DFT results

trigonal SrCdZnAs2 (P3m1), (11-20) surface plane, thickness t = 6.5 Å / HSE06@PBE / electron affinity χ: 3.3 eV
monoclinic YAl3N4 (C2/m), Cd incorporated on the Al sublattice (Cd_Al) (6-fold site), substituted fraction x = 1/12 / GGA-PBEsol (remark: doubtful: it includes the strain energy of another functional's geometry) / substitution energy E_sub: 4.6 eV
TiVGe2Si2 (F222) / GGA-PBE / theoretical band gap E_g: 0.0 eV
Al2AsBi (P3m1), (11-20) surface, 4.2 Å film / GGA-PBE / theoretical minimum vertical band gap: 1.642 eV
cubic Ni2GeO4 (Fd-3m) / HSE / theoretical max. energy gap near E_F: 3.603 eV / theoretical E_gap (HOMO-LUMO): 3.603 eV / maximum spin magnetic moment on a single atom: 1.703 μ_B; vs lab value: ordered moment 2.2 μB (spinel, for Ni, neutron diffraction)
defect chalcopyrite HgGa2Se4 / PBE+D3(BJ) / theoretical max. energy gap near E_F: 0.980 eV / theoretical E_gap (HOMO-LUMO): 0.980 eV; vs lab value: band gap 1.95 eV (single crystal, photoelectric measurements)
rock-salt InN (Fm-3m), (001) surface, 7.0 Å film / GGA-PBE (remark: doubtful) / E_vac − E_F: 4.2 eV
theta-Al2Cu (I4/mcm) / GGA-PBE (remark: doubtful: the k-mesh, or the interpolation on it, may be too coarse) / cell parameter a: 6.080 angstrom / lattice parameter c: 4.839 angstrom / shortest interatomic distance d_min: 2.420 angstrom; vs lab value: a = 6.07, c = 4.87 Å (θ (tetragonal), precipitate in Al alloy matrix)
rhombohedral InGaPAs (R3m), (11-20) surface plane, thickness t = 8.1 Å / r²SCAN (remark: doubtful: it includes the strain energy of another functional's geometry) / surface energy γ: 0.6 J/m^2
EuCd2As2 (P-3m1) / GGA-PBEsol / maximum spin magnetic moment on a single atom: 6.777 μ_B
rhombohedral AgCrSe2 (R3m), Co incorporated on the Ag sublattice (Co_Ag), (0001)-oriented, in-plane biaxial strain of +1%, 1 of 7 sites doped / AM05 / net spin magnetisation per cell: 23 μ_B / maximum spin magnetic moment on a single atom: 3.272 μ_B
orthorhombic Cu2AlInF8 (Immm) / SevenNet-l3i5 (machine-learned potential) / formation energy per atom: -2.3 eV atom⁻¹
rhombohedral CdSiO3 (R32) / GGA-PBE / cell parameter a: 5.294 angstrom / lattice parameter c: 13.04 angstrom
ZrGeTe4 (Cmc21) / vdW-DF2 (remark: doubtful: the gap is so narrow that the bands may be inverted) / hole effective mass m_h* harmonically averaged over directions: 0.378 m₀
AlGaAs2 (Cm), (010) surface, 4.0 Å film / AM05 (remark: doubtful: it includes the strain energy of another functional's geometry) / surface energy γ: 0.6 J/m^2
trigonal Sc2Ge2S5 (P-3m1), two-dimensional structure, layer count 2 / LDA / theoretical band gap E_g: 0.9 eV
orthorhombic In2GaP3 (Imm2), neutral antisite Ga on the P sublattice (Ga_P) (next to 2 Ga and 2 In), supercell size: 30 atoms, reference: pure elements / GGA-PBEsol / defect formation enthalpy ΔH_f: 2.2 eV
monoclinic GaAl5Sb6 (Pm), neutral antisite Ga on the Al sublattice (Ga_Al) (site 3 of 5), 24-site supercell / GGA-PBEsol / mean radial displacement of the defect's first coordination shell (positive outward): -0.012 angstrom / maximum host-atom displacement: 0.014 angstrom
monoclinic YAlSc4In2N8 (C2/m) / WC (remark: doubtful: it includes the strain energy of another functional's geometry) / excess enthalpy over a mechanical mixture of P2/m YSc2InN4 and P2/m AlSc2InN4: 28.33 meV atom⁻¹
RbCuTe (P4/nmm), (100) surface, 11.8 Å film / GGA-PBE / surface energy γ: 0.1 J/m^2
monoclinic GaAlO3 (C2/m), (001) surface, 11.1 Å film / HSE06@PBE / theoretical minimum vertical band gap: 3.685 eV; vs lab value: GaAlO3 (alloy, R-3c): band gap 6.45 eV (film, XPS energy-loss onset)
trigonal CaAs2O6 (P-31m), Si incorporated on the As sublattice (Si_As), substituted fraction x = 1/6 / revTPSS / net spin magnetisation per cell: 1 μ_B / maximum spin magnetic moment on a single atom: 0.110 μ_B
ZnCo2S4 (I41/amd), Mn substituting for Co, 1 in 8 / GGA-PBEsol / cell parameter a: 6.729 angstrom / lattice parameter c: 9.502 angstrom / mean dopant-site bond length (CN = 6): 2.281 angstrom / atomic volume change ΔΩ/Ω_0: 0.769 %
HfSn3Se8 (R-3m), N substituting for Se (next to 3 Sn), 1 in 16 / GGA-PBEsol / cell parameter a: 7.426 angstrom / lattice parameter c: 18.84 angstrom / mean dopant-site bond length (CN = 3): 2.137 angstrom / atomic volume change ΔΩ/Ω_0: -4.126 %
tetragonal TaNb4N5 (I4/m) / PET-MAD-S 1.6 (machine-learned potential) / bulk modulus K: 266 GPa
rhombohedral SnZnSe2 (R3m), two-dimensional structure, layer count 2 / LDA / theoretical band gap E_g: 0.6 eV
monoclinic ZrGe2Si3N8 (C2/m) / GGA-PBE / Ge–neighbour distance averaged over the 6 closest atoms: 2.039 angstrom / Zr–neighbour distance averaged over the 6 closest atoms: 2.124 angstrom
hexagonal MnB2 (P6/mmm), neutral B vacancy defect (Vac_B), B-rich limit, 24-atom supercell / r²SCAN (remark: doubtful: it includes the strain energy of another functional's geometry) / defect formation enthalpy ΔH_f: 0.8 eV
cubic BSb (F-43m), (110) surface plane, thickness t = 7.5 Å / RPBE (remark: doubtful: it includes the strain energy of another functional's geometry) / surface energy γ: 1.0 J/m^2
gamma-LiAlO2, Sn incorporated on the Al sublattice (Sn_Al), substituted fraction x = 1/8 / GGA-PBEsol / cell parameter a: 5.253 angstrom / lattice parameter c: 6.327 angstrom / mean dopant-site bond length (CN = 4): 2.060 angstrom / atomic volume change ΔΩ/Ω_0: 4.344 %
diamond (C), (111) surface plane, d_slab = 4.1 Å, hydrogen termination / HSE06@PBE / theoretical band gap E_g: 3.8 eV; vs lab value: bulk C (diamond, Fd-3m): band gap 5.4 eV (0 K)
monoclinic In2TeSe (Cm), two-dimensional structure, 1 layer thick / PBE+D3(BJ) (remark: doubtful) / electron affinity χ: 4.1 eV